Calculated properties

Formula  Space group  Case  Functional  Atomic volume [Å³ per atom]  measured
CoIr2RuSi4  Pm, #6  under 6 GPa pressure  r2SCAN meta-GGA  12.9  -
C  Fd-3m  +1.5% uniaxial strain along [001]  DFT (PBE)  5.8  unstrained C (Fd-3m): volume 5.67 Å³/atom (diffraction)
B1 indium phosphide  -  -  DFT (PBEsol)  20.3  InP (F-43m): volume 25.27 Å³/atom (diffraction)
MgCd2HgTe4  Pm  -0.75% uniaxial strain along [010]  SevenNet-0+D3(BJ) (machine-learned potential)  34.4  -
PtRu3  R-3m, #166  uniaxially strained by -1.5% along [1-100]  DFT (PBE)  14.2  -
MgZnSi2N4  Pc, #7  under 5 GPa pressure  DFT (PBEsol)  10.2  -
Al4PAs3  Amm2, #38  (001) biaxial strain, ε = +1.5%  PET-OMat-S+D3(BJ) (machine-learned potential)  22.4  -
AlB2-type tantalum diboride  P6/mmm, #191  -  DFT (PBE)  9.1  volume 8.90 Å³/atom (diffraction)
Li2CdZnF6  R3, #146  uniaxially strained by +1.6% along [11-20]  DFT (PBEsol)  11.2  -
HfZrO4 (HZO)  P-4m2, #115  under 2 GPa pressure  PET-OMat-S (machine-learned potential)  11.3  -
Si5CGe4  Imm2, #44  (001) biaxial strain, ε = +0.5%  GFN1-xTB (tight binding)  20.2  -
GaAl3N4  Pm, #6  -  DFT (PBEsol)  10.7  -